First-principles data

hexagonal hafnium(III) nitride in P63/mmc, initially P63/mmc by LDA → N(E) within ~0.2 eV of EF 0.265 states/eV per atom
TiNiGe in P-62m, -1.6% biaxial strain in the (10-10) plane by r²SCAN → N(E) within ~0.2 eV of EF 0.556 states/eV per atom, strain energy 6.365 meV per atom, direction-averaged in-plane stress σip (positive for tension) -4.700 GPa
tetragonal RuMn2Al3 in P4/mmm by LDA → N(E) within ~0.2 eV of EF 0.833 states/eV per atom, spin polarization near the Fermi level -65.77 %, maximum site-projected spin moment 1.930 μB
manganese aluminium boride MAB phase in Cmmm by HISS → N(E) within ~0.2 eV of EF 0.223 states/eV per atom, spin polarization near the Fermi level -34.76 %, maximum site-projected spin moment 1.031 μB [observed: ordered moment = 0.71 μB (for Mn, at 1.6 K, by neutron diffraction)]
Fe2PtAgNi4 in P4/mmm by r²SCAN → N(E) within ~0.2 eV of EF 0.535 states/eV per atom, spin polarization near the Fermi level -51.33 %, maximum site-projected spin moment 3.342 μB, atomic orbital magnetic moment (most magnetic element) 0.064 μB
hexagonal HfMoN2 in P-6m2, biaxial ε∥ = -2.25%, (10-10) plane by LDA → N(E) within ~0.2 eV of EF 0.377 states/eV per atom
tetragonal HfPdCu in I4mm, biaxial ε∥ = -0.5%, (110) plane by MVS → N(E) within ~0.2 eV of EF 0.361 states/eV per atom, average Fermi velocity 5.228 10⁵ m/s
orthorhombic NbW3Mo in Fmm2, external pressure of 2 GPa by r²SCAN → N(E) within ~0.2 eV of EF 0.412 states/eV per atom
tetragonal Co2AuSn in P4/mmm by WC → N(E) within ~0.2 eV of EF 0.760 states/eV per atom, average Fermi velocity 2.099 10⁵ m/s, spin polarization near the Fermi level -62.87 %, maximum site-projected spin moment 0.652 μB
orthorhombic Ir3Ni5 in Cmmm by TM → N(E) within ~0.2 eV of EF 1.389 states/eV per atom
tetragonal ScTa2Al4 in I4/mmm, lattice fixed to that of ScTa2Ga4 by HISS+SOC → N(E) within ~0.2 eV of EF 0.243 states/eV per atom
cubic V6PtAl in Pm-3 by r²SCAN → N(E) within ~0.2 eV of EF 1.142 states/eV per atom, Hill shear modulus 101.2 GPa, Hill-averaged Young's modulus 261.1 GPa, elastic tensor component C11 382.6 GPa, elastic tensor component C12 119.6 GPa, elastic tensor component C44 84.85 GPa
LiMgPtSb in F-43m by LAK → N(E) within ~0.2 eV of EF 0.090 states/eV per atom
orthorhombic BaAu in Pnma, +1.5% axial strain in the [010] direction by r²SCAN-L → N(E) within ~0.2 eV of EF 0.650 states/eV per atom
tetragonal Ta3Nb2Rh in P4/mmm by optB88-vdW → N(E) within ~0.2 eV of EF 0.836 states/eV per atom
tetragonal Hf2InGe in P4/mmm by LDA → N(E) within ~0.2 eV of EF 0.396 states/eV per atom, average Fermi velocity 5.552 10⁵ m/s